Calculated properties

## δ-dinickel silicide
r²SCANh results
bulk elastic modulus: 207 GPa
experimental value: bulk modulus 147 GPa (orthorhombic Pbnm, x-ray diffraction)

## BaSm₂ZnO₅ (Pnma)
PBE+D3 results
remark: of the electrons alone, at long wavelengths
RI: 2.16
birefringence: 0.0341

## LiN₃ (lithium azide) (C2/m)
RPBE results
bulk elastic modulus: 29 GPa
experimental value: bulk modulus 19.1 GPa (equation of state)

## chalcopyrite zinc germanium diarsenide
HSEsol results
formation enthalpy: -0.22 eV/atom
experimental value: formation enthalpy -73.2 kJ/mol

## cubic caesium silver bismuth chloride
PBEsol results
cell length a: 10.678 Å
experimental value: a = 10.793 Å (293 K, diffraction)

## LaAl (Cmcm)
r²SCAN+rVV10 results
formation enthalpy: -0.47 eV/atom

## cubic aluminium arsenide
HSE06 results
electronic contribution to the dielectric constant: 8.17
experimental value: electronic permittivity 8.16 (sphalerite, extrapolated to high frequency)

## spinel-type potassium cadmium cyanide
AM05 results
bulk elastic modulus: 14 GPa